Computed values

Crystal	Symmetry	Case	Theory	Remark	Volume [Å3/atom]	measured
Hf2S3Se	#6	-	DFT (LDA)	-	21.6	-
WAlO4	Cmmm	-4.5% uniaxial strain along [001]	PET-OMat-S (machine-learned potential)	doubtful: it relaxed to a cell whose proportions differ from the given one's by over 8%	10.4	unstrained WAlO4 (C2/m): volume 9.78 Å³/atom (diffraction)
HfSnPtSe6	#8	-	MACE-MPA-0+D3(BJ) (machine-learned potential)	-	23.7	-
Sc6Bi2SbS3	#12	-	HISS	-	21.5	-
Ba4SiGeO8	Pmn21	at 16 GPa	rigid-ion Morse (force field)	-	14.3	-
HfZrTiSe6	#149	external pressure of 1.5 GPa	r²SCAN+D3(BJ)	-	23.3	-
Cu2Au3Sn	#12	-	DFT (r2SCAN)	doubtful: it relaxed to a cell whose proportions differ from the given one's by over 8%	16.6	-
RbInSnBr6	#149	-	r²SCAN+SOC	-	39.2	-
Na3HF2	#71	-	r²SCAN+D3(BJ)-ATM	-	12.3	-
Cd5HgSe4Te2	#156	+4.5% axial strain in the [11-20] direction	hybrid DFT (HSE06)	-	31.5	-
SrLaAuSTe2	#63	-0.8% equibiaxial strain in (001)	DFT-PBEsol	-	27.6	-
Lu2Ni2Ga	#71	-	DFT (r2SCAN)	-	17.2	-
NaScH4	#63	-	DFT (LDA)	doubtful: it relaxed to a cell whose proportions differ from the given one's by over 8%	10.3	-
MgZnBe2Se4	#82	-	DFT (r2SCAN)	-	20.6	-
HfOTe	#129	-	PET-OMat-S+D3(BJ) (machine-learned potential)	doubtful: it relaxed to a cell whose proportions differ from the given one's by over 8%	18.5	-
LaV2Si2C	#123	-	DFT (r2SCAN)	-	15.5	-